crystal  symmetry  case  functional  remark  result  experimental value
wurtzite AlN  -  uniaxial strain ε = +2% along [11-20]  PBEsol  without LO-TO splitting  highest zone-center phonon 708 cm-1  AlN (F-43m): highest zone-centre phonon = 646 cm⁻¹ (film, infrared spectroscopic ellipsometry)
MgZnAsI  #156  -  PBE+D3(BJ)  -  lowest optical phonon at the zone centre (negative if imaginary) 29.07 cm⁻¹  -